{"formula": "Nd₃Gd(BO₃)₄", "sg": "P1", "xc": "r²SCAN", "density [g/cm³]": 5.65, "energy above competing phases [meV/atom]": 8}
{"formula": "LaCu₂Al₃", "sg": "P6/mmm", "xc": "PBEsol", "resistivity at 300 K of a square wire 8 nm wide [μΩ cm]": 33.5}
{"formula": "Cd3Br2F4", "sg": "R-3m", "xc": "r2SCAN+D4", "formation energy [eV/atom]": -2.02}
{"formula": "SnSi₄", "sg": "Pnma", "xc": "HSE06+D3", "formation energy [eV/atom]": 0.08}
{"formula": "Zn₂ScSbO₆", "sg": "R3", "xc": "HSE06", "formation energy [eV/atom]": -2.05}
{"formula": "PbHfO₃", "sg": "R3c", "xc": "HSE06", "theoretical least direct gap [eV]": 4.18, "density [g/cm³]": 9.98, "energy above competing phases [meV/atom]": 31, "experimental value": "PbHfO3 (perovskite, Pbam): band gap = 3.4 eV (optical measurement)"}
{"formula": "Hf₂B₃Cl", "sg": "P-3m1", "xc": "r²SCAN", "density [g/cm³]": 9.29, "energy above competing phases [meV/atom]": 51, "cohesive energy [eV/atom]": 6.67, "states at Fermi level [per eV per atom]": 0.11}
{"formula": "Ti₃Mo₂Si₃C", "sg": "P6₃/mcm", "xc": "r2SCAN, Reuss's bound at 300 K", "Reuss bulk modulus at 300 K by r2SCAN [GPa]": 195.5}
{"formula": "BSBr", "sg": "Cc", "xc": "the Bethe-Salpeter equation (on r2SCAN's bands)", "binding energy of the lowest singlet exciton by the Bethe-Salpeter equation [eV]": 0.967, "height of the first bright exciton above the lowest singlet [meV]": 0.000, "total oscillator strength of the first bright exciton [per nm³]": 3.06, "best-polarised oscillator strength of the first bright exciton [per nm³]": 9.2, "height of the lowest singlet exciton above the lowest triplet [meV]": 241.9}
{"formula": "TaNS", "sg": "Pmmn", "xc": "r²SCAN", "volume [Å³/atom]": 18.0}
{"formula": "Ti₂CSe", "sg": "P6₃/mmc", "xc": "r²SCAN", "formation energy [eV/atom]": -1.22}
{"formula": "K₄AuIn₁₂Bi₁₀", "sg": "I-43m", "xc": "r2SCAN+rVV10", "density [g/cm³]": 6.64, "energy above competing phases [meV/atom]": 68, "cohesive energy [eV/atom]": 2.55, "states at Fermi level [per eV per atom]": 0.53}
{"formula": "Tb₂Ir₃In", "sg": "R-3m", "xc": "r²SCAN", "density [g/cm³]": 14.63, "energy above competing phases [meV/atom]": 127, "states at Fermi level [per eV per atom]": 0.60}
{"formula": "SbOCl", "sg": "C2/m", "xc": "r2SCAN+rVV10", "formation energy [eV/atom]": -1.32, "experimental value": "SbOCl (monoclinic, P21/c): formation enthalpy = -374 kJ/mol"}
{"formula": "HgMnCl₄", "sg": "R-3m", "xc": "r2SCAN+U+rVV10", "formation energy [eV/atom]": -1.18}
{"formula": "Ba₂SrI₄Cl₂", "sg": "Pm", "case": "temperature: 300", "xc": "Boltzmann equation in PET-MAD, on a structure that the potential relaxed and DFT didn't", "mean lattice thermal conductivity at 300 K by the Boltzmann equation in a learned potential [W/(m K)]": 0.47, "lattice thermal conductivity in its best direction at 300 K by the Boltzmann equation in a learned potential [W/(m K)]": 0.52, "lattice thermal conductivity in its worst direction at 300 K by the Boltzmann equation in a learned potential [W/(m K)]": 0.42, "ratio of the best direction's lattice thermal conductivity to the worst's at 300 K by the Boltzmann equation in a learned potential": 1.22, "mean lattice thermal conductivity with one isotope of each element at 300 K by the Boltzmann equation in a learned potential [W/(m K)]": 0.47, "mean width of the phonons, as a share of their frequency, at 300 K by the Boltzmann equation in a learned potential [%]": 6.5}
{"formula": "Nb₄Mo₁₁", "sg": "I4/m", "xc": "r2SCAN, from the optical spectrum", "plasma energy of the free electrons [eV]": 6.87}
{"formula": "Ba₂SnI₆", "sg": "P31m", "xc": "r2SCAN+rVV10", "volume [Å³/atom]": 39.3}
{"formula": "Nb₂BeGe", "sg": "P2₁/m", "xc": "r²SCAN", "volume [Å³/atom]": 14.9}
{"formula": "SrHf₃S₆", "sg": "C2/m", "case": "wavelength: 633, thickness: 10", "xc": "PBEsol", "mean absorption of a small sphere in water from 400 to 700 nm [μm² per μm³]": 10.1, "mean absorption of a small sphere in water from 700 to 1350 nm [μm² per μm³]": 17.0, "mean ε2 of the transitions between bands from 800 to 2500 nm": 0.1}
{"formula": "AtO₃H", "sg": "P2₁2₁2₁", "xc": "HSE06 with spin-orbit coupling", "Rashba coefficient of the conduction edge in HSE06 [eV Å]": 0.86, "share of the conduction edge's spins on one axis in HSE06 [%]": 71, "overall share of the conduction edge's spins on one axis in HSE06 [%]": 70, "valley splitting of the valence edge in HSE06 [meV]": 0.000, "excess of the least direct gap over the band gap with spin-orbit coupling in HSE06 [eV]": 0.08}
{"formula": "B₃AsSe₆", "sg": "Pa-3", "case": "gap: HSE06, wavelength: 589, thickness: 500", "xc": "r²SCAN", "theoretical Kane energy of the transition across the least direct gap [eV]": 0.00}
{"formula": "Rb₂BiSbTe₄", "sg": "P2/m", "xc": "r2SCAN+rVV10", "theoretical band gap [eV]": 1.06}
{"formula": "double perovskite Ba₂LuBiO₆", "xc": "r²SCAN", "remark": "without LO-TO splitting", "highest zone-center phonon [cm-1]": 706}